Computed values

| Crystal | Space group | Theory | Volume [A^3/atom] | experiment |
|---|---|---|---|---|
| orthorhombic C5H6ClN3O | Pnma, #62 | r²SCAN+rVV10 | 10.3 | volume 10.77 Å³/atom (293 K, diffraction) |
| orthorhombic NaTl2CaBr5 | Cmc21, #36 | r²SCAN+rVV10 | 31.9 | - |
| YRhGe | Pnma | r²SCAN | 18.7 | - |
| tetragonal CoGa2 | P4/mmm, #123 | r²SCAN | 14.6 | - |
| rhombohedral AgAu3Zn4 | R-3m, #166 | r²SCAN | 15.6 | - |
| tetragonal Mg3MoPt12 | P4/mmm, #123 | r²SCAN | 15.2 | - |
| monoclinic Rb3ScO3 | C2/m, #12 | r²SCAN | 21.8 | - |
| Co8Si | I4/mmm | r²SCAN | 10.8 | - |
| orthorhombic Y2Ir5B4 | Fmmm, #69 | r²SCAN | 13.8 | - |
| tetragonal Mg2Ir5SiB2 | P4/mbm, #127 | r²SCAN | 12.6 | volume 12.56 Å³/atom (diffraction) |
| monoclinic LuYTe3 | C2, #5 | r²SCAN+rVV10 | 33.6 | - |
| cubic HfRh3B | Pm-3m, #221 | r²SCAN | 13.8 | - |